Simulation summary

Compound & Symmetry & Functional & Formation energy [eV per atom] & measured \\
\hline
ZrTaTc2 & #225 & DFT (r2SCAN) & -0.49 & - \\
rock-salt ScSb & Fm-3m & r²SCAN+rVV10 & -1.13 & formation enthalpy = -224 kJ/mol, or -1.161 eV/atom (298 K, direct synthesis calorimetry) \\